crystal; symmetry; case; theory; remark; result; experiment
monoclinic ordered Si₀.₅Ge₂.₅N₄; Pm; -; HSE06@PBE; -; "theoretical largest gap near E_F 3.851 eV; theoretical gap between the highest occupied and lowest unoccupied levels 3.851 eV"; -
SiGe; Cm; neutral Si-on-Ge antisite (site 3 of 5), 30-atom cell; HSE06@PBE; -; "theoretical largest gap near E_F 1.239 eV; theoretical gap between the highest occupied and lowest unoccupied levels 1.239 eV"; Si0.5Ge0.5 (alloy, amorphous): optical gap 1.45 eV (film, hydrogenated a-Si,Ge:H, about 50 at.% Ge, glow discharge, Tauc plot)
hexagonal O8 Sn3 Zn2; P6₃mc; -; HSEsol; -; "theoretical largest gap near E_F 3.058 eV; theoretical gap between the highest occupied and lowest unoccupied levels 3.058 eV"; -
rhombohedral ordered Sc₀.₄Ga₀.₄Al₀.₂N; R-3m; neutral Ga-on-Al antisite (Ga_Al), supercell of 40 atoms; GGA-PBEsol; -; "theoretical largest gap near E_F 1.200 eV; theoretical gap between the highest occupied and lowest unoccupied levels 1.200 eV"; -
trigonal Cl2 I1 Na3; P-3m1; Te substitutional on I (Te_I), site fraction 1/4; GGA-PBEsol; doubtful: the moment doesn't fit the electron count, so bands are partly filled on this k-mesh; "theoretical largest gap near E_F 1.867 eV; theoretical gap between the highest occupied and lowest unoccupied levels 0.000 eV"; -
rhombohedral ordered MgS₀.₅Se₀.₅; R3m; Sb substitutional on Mg (Sb_Mg) (next to 3 S and 1 Se), site fraction 1/14; GGA-PBEsol; -; "theoretical largest gap near E_F 1.224 eV; theoretical gap between the highest occupied and lowest unoccupied levels 0.334 eV"; -
hexagonal La₂O₃; P-3m1; Ce substitutional on La (Ce_La), site fraction 1/12; HSE; doubtful; theoretical largest gap near E_F 2.769 eV; undoped La2O3 (P-3m1): band gap 6.0 eV (indirect, approximate)
R-phase BiFeO₃; -; Pb substitutional on Bi (Pb_Bi), site fraction 1/6; GGA-PBEsol; -; "theoretical largest gap near E_F 0.257 eV; theoretical gap between the highest occupied and lowest unoccupied levels 0.000 eV"; -
orthorhombic Cs2 O3 Pb1; Cmcm; N substitutional on O (N_O) (3-fold site), N doping level: 16.7%; HSE; doubtful; theoretical largest gap near E_F 1.993 eV; -
HgZnS2; P3m1; -; PBE+D4; -; "theoretical largest gap near E_F 0.331 eV; theoretical gap between the highest occupied and lowest unoccupied levels 0.331 eV"; -
rhombohedral N8 Sb3 V3; R3; Ge substitutional on N (Ge_N) (next to 3 V), site fraction 1/16; GGA-PBEsol; -; "theoretical largest gap near E_F 0.978 eV; theoretical gap between the highest occupied and lowest unoccupied levels 0.000 eV"; -
Sn2SiGeC4; P-4m2; neutral Si-on-Ge antisite, 32-atom cell; HSE06@PBE; -; "theoretical largest gap near E_F 2.004 eV; theoretical gap between the highest occupied and lowest unoccupied levels 2.004 eV"; -
trigonal S4 Sn1 Ti1; P-3m1; -; PBEsol0; -; "theoretical largest gap near E_F 1.667 eV; theoretical gap between the highest occupied and lowest unoccupied levels 1.667 eV"; -
monoclinic ordered Ge₀.₅Si₀.₅O₂; P2₁/c; -; HSE06@PBE; -; "theoretical largest gap near E_F 4.831 eV; theoretical gap between the highest occupied and lowest unoccupied levels 4.831 eV"; -
diamond cubic Si; Fd-3m; P on a lattice site (P_Si), site fraction 1/32; GFN1-xTB (tight binding); -; "theoretical largest gap near E_F 0.477 eV; theoretical gap between the highest occupied and lowest unoccupied levels 0.000 eV"; undoped Si (adamantine, Fd-3m): band gap 1.12 eV (300 K)
3R-InSe; -; S substitutional on Se (S_Se) (site 1 of 2), site fraction 1/14; PBE+D3(BJ); -; "theoretical largest gap near E_F 0.310 eV; theoretical gap between the highest occupied and lowest unoccupied levels 0.310 eV"; undoped InSe (γ, R3m): band gap 1.26 eV (single crystal, 300 K, direct)
tetragonal S2 Sn1; I4₁/amd; Ti substitutional on Sn (Ti_Sn), site fraction 1/8; optB88-vdW; -; "theoretical largest gap near E_F 0.596 eV; theoretical gap between the highest occupied and lowest unoccupied levels 0.596 eV"; undoped S2 Sn1 (P-3m1): band gap 2.17 eV
monoclinic ordered SnS₀.₂₅Se₁.₇₅; Pm; neutral S-on-Se antisite (S_Se) (site 2 of 7), supercell of 24 atoms; HSE06@PBE; -; "theoretical largest gap near E_F 1.318 eV; theoretical gap between the highest occupied and lowest unoccupied levels 1.318 eV"; -
GeAsSe; -; sheet; HSE; -; "theoretical largest gap near E_F 2.804 eV; theoretical gap between the highest occupied and lowest unoccupied levels 2.804 eV"; -
orthorhombic O4 Sn3 Zn1; Pmm2; Cl substitutional on O (Cl_O) (next to 2 Zn), site fraction 1/16; HSEsol; -; "theoretical largest gap near E_F 0.404 eV; theoretical gap between the highest occupied and lowest unoccupied levels 0.000 eV"; -
sulvanite-type Cu3TaS4; P-43m; Cl substituting for S, 1 in 16; GGA-PBE; -; "theoretical largest gap near E_F 1.627 eV; theoretical gap between the highest occupied and lowest unoccupied levels 0.000 eV"; undoped Cu3TaS4 (P-43m): band gap 2.75 eV (powder, optical measurement)
trigonal Be1 Se1 Te1 Zn1; P3m1; Li substitutional on Be (Li_Be), site fraction 1/9; GGA-PBE; -; "theoretical largest gap near E_F 1.222 eV; theoretical gap between the highest occupied and lowest unoccupied levels 0.000 eV"; -
monoclinic ordered Hf₀.₅Zr₀.₅GeO₄; C2; neutral O-site vacancy (V_O) (site 2 of 2), supercell of 24 atoms; HSE06@PBE; -; "theoretical largest gap near E_F 4.053 eV; theoretical gap between the highest occupied and lowest unoccupied levels 4.053 eV"; -
monoclinic Lu1 O7 Sc1 Si2; C2; -; rev-vdW-DF2; -; "theoretical largest gap near E_F 4.671 eV; theoretical gap between the highest occupied and lowest unoccupied levels 4.671 eV"; -
tetragonal ordered W₀.₅Mo₀.₅O₃; P4cc; neutral Mo-on-W antisite (Mo_W), supercell of 32 atoms; GGA-PBE; -; "theoretical largest gap near E_F 0.678 eV; theoretical gap between the highest occupied and lowest unoccupied levels 0.678 eV"; -
halite (NaCl); -; neutral Cl-site vacancy (V_Cl), supercell of 54 atoms; HSE06@PBE; -; "theoretical largest gap near E_F 4.692 eV; theoretical gap between the highest occupied and lowest unoccupied levels 0.878 eV; net μ_spin per cell 1 μ_B; largest atomic spin magnetic moment 0.014 μ_B"; undoped NaCl (Fm-3m): band gap 8.6 eV (298 K)
Sn3GeO8; Pmmm; F substituting for O (site 3 of 4), 1 in 16; r2SCAN+rVV10; -; "theoretical largest gap near E_F 0.934 eV; theoretical gap between the highest occupied and lowest unoccupied levels 0.000 eV"; -
trigonal C1 Si1; P3m1; Ga substitutional on Si (Ga_Si) (site 2 of 5), site fraction 1/20; GFN1-xTB (tight binding); -; "theoretical largest gap near E_F 2.009 eV; theoretical gap between the highest occupied and lowest unoccupied levels 0.000 eV"; undoped C1 Si1 (α, P63mc): band gap 3.03 eV
triclinic Se5 Te4; P1; I substitutional on Te (I_Te) (site 4 of 4), I doping level: 6.25%; GGA-PBE; -; "theoretical largest gap near E_F 0.211 eV; theoretical gap between the highest occupied and lowest unoccupied levels 0.000 eV"; -
AuBr; P42/ncm; Cd substituting for Au, under +1.2% of biaxial strain in the (001) plane, 6.25% Cd; PBE+D3(BJ); -; "theoretical largest gap near E_F 0.687 eV; theoretical gap between the highest occupied and lowest unoccupied levels 0.000 eV"; -
InB2N3; -; sheet; HSE06@PBE; -; "theoretical largest gap near E_F 4.454 eV; theoretical gap between the highest occupied and lowest unoccupied levels 4.454 eV"; -
tetragonal Ba1 S1; I4/mmm; Sb substitutional on S (Sb_S), 12.5% Sb doping, +1% biaxial strain in the (001) plane; GGA-PBEsol; -; "theoretical largest gap near E_F 0.977 eV; theoretical gap between the highest occupied and lowest unoccupied levels 0.000 eV"; undoped Ba1 S1 (Fm-3m): band gap 4.0 eV